Simulation summary

MS1 predicts that C2H6I5SeTa (Cmc21) (remark: doubtful) has a hole mass (harmonic mean over directions) of 1.635 m_e.
SCAN predicts that Al1 In3 N2 P2 (Pmm2) has a density of states within about 0.2 eV of the Fermi level of 0.064 states/eV per atom.
B3PW91 predicts that cinnabar cadmium(II) telluride (remark: doubtful) has a theoretical smallest direct gap of 1.338 eV. In experiments on CdTe (zinc blende, F-43m), the band gap is 1.5 eV.
r2SCAN gives Ba2 H1 I1 O1 (C2/m) a lattice constant a of 14.26 Å, a lattice constant b of 4.359 Å, a lattice constant c of 10.69 Å, a density of 4.832 g/cm³ and a mean distance to the nearest neighbour of 2.777 Å.
r2SCAN predicts that Bi1 Na2 S2 Sc1 Se2 (P2/m) ((001) biaxial strain, ε = +1.5%) (remark: doubtful) has a mean electron mass of 0.84 m_e.
PET-OMat-S (machine-learned potential) gives Mn4 Pd5 (I4/mmm) (remark: not the ground state) a bulk modulus of 114 GPa.
HSE06 predicts that Sc3ZnO (Cmcm) has a density of states within about 0.2 eV of the Fermi level of 0.325 states/eV per atom.
vdW-DF2 gives Ti2NbMoCo4Al4 (Cm) a volume of 14 Å³/atom.
HSE06 predicts that Al1 Ga1 In1 Sb3 (Cm) ([001] axis strained uniaxially by +3%) (remark: without LO-TO splitting) has a top optical phonon of 312 cm-1.
r2SCAN+D3(BJ) gives Ar (Im-3m) (at 2 GPa) a mean electron mass of 0.50 m_e. When Ar (solid, Fm-3m) at ambient pressure is measured, the electron mass is 0.45 m_e (from Wannier series of methyl iodide impurity, impurity absorption spectra).
HSE06 gives Ni6 Pd2 Sb1 Sn3 (Pmm2) an energy of formation of -0.2 eV/atom.
optB88-vdW predicts that Au2 Cu1 Te4 Ti1 (I-42m) (remark: doubtful: it includes the strain energy of another functional's geometry) has an energy of formation of -0.1 eV/atom.
r2SCAN+SOC predicts that Hf1 Si4 W2 Zr1 (Pmmm) has a density of states within about 0.2 eV of the Fermi level of 0.528 states/eV per atom.
PET-OMAD-S (machine-learned potential) predicts that Ge1 In2 Mg1 N4 (Pmm2) (remark: without LO-TO splitting) has a top optical phonon of 699 cm-1.
SevenNet-0 (machine-learned potential) gives Ag1 Cu1 Sb6 Si4 (Cm) a lowest optical phonon at the zone centre (negative if imaginary) of 39.41 cm⁻¹.
r2SCAN predicts that Hf2 N5 Nb1 Ti2 (R-3m) ((0001) biaxial strain, ε = -1.2%) has a volume of 10 Å³/atom.
vdW-DF2 predicts that Al1 Cl6 Cs2 Tl1 (Fm-3m) has a bulk modulus of 28 GPa.
r2SCAN+rVV10 gives B2 Ga2 N3 Sb1 (P3m1) a theoretical band gap of 0.0 eV.
r2SCAN gives Al4 Cu3 Ru1 (Cmmm) a density of states within about 0.2 eV of the Fermi level of 0.320 states/eV per atom.
DD-PBE0 predicts that Ba1 Hf2 O6 Pb1 (Fm-3m) has a theoretical band gap of 4.7 eV.
PBEsol gives B4 Co1 Fe4 Ni3 (Amm2) a theoretical band gap of 0.0 eV.
MS-PBEl gives FeCoPt2Ni2 (P-6m2) (at 4 GPa) a net moment of 1.2 μB/atom.
PBEsol gives Ni2SiO4 (Fd-3m) (-1.5% uniaxial strain along [111]) a volume of 9 Å³/atom. As measured, unstrained Ni2SiO4 (Fd-3m) has a volume of 9.30 Å³/atom (293 K, diffraction).
BEEF-vdW predicts that Hf1 K2 Se4 Sn1 (P-1) (remark: doubtful: it includes the strain energy of another functional's geometry) has an energy relative to the P2/m order with 46% unlike pairs of 132.1 meV/atom.
SevenNet-l3i5 (machine-learned potential) gives Ga2 Na2 Se1 Te3 (Fmm2) ((010) biaxial strain, ε = +2.4%) a volume of 29 Å³/atom.
r2SCAN gives Ag2 As2 Au1 K3 (P2/c) a mean electron mass of 0.26 m_e.
HSE06 predicts that Cu4Cd2HfSnS8 (Amm2) (+1.6% uniaxial strain along [100], other dimensions held) has a theoretical band gap of 1.6 eV.
PBEsol gives Ca1 Nb1 O6 Sr2 (C2/m) an energy of formation of -2.8 eV/atom.
LDA predicts that Co4Pt3 (I4/mmm) has a net moment of 1.1 μB/atom.
rev-vdW-DF2 predicts that Al1 As1 S1 Si1 (P3m1) has an extinction coefficient at 193 nm of 2.966.
HSE06 predicts that Al1 Ga1 La1 Zn2 (Imm2) (remark: doubtful: it includes the strain energy of another functional's geometry) has an energy of formation of -0.5 eV/atom.
r2SCAN+rVV10 gives C5Cl3MnO5Sn (P21/c) (+2% biaxial strain in the (001) plane) a lattice constant a of 14.07 Å, a lattice constant b of 13.19 Å, a lattice constant c of 12.65 Å, a density of 2.394 g/cm³, a mean distance to the nearest neighbour of 1.507 Å and a shortest distance from Mn to its first shell of neighbours of 1.820 Å. Experimentally, C5Cl3MnO5Sn (P21/c) has a = 14.1, b = 13.38, c = 13.27 Å (crystal structure determination, on the paper's own axes).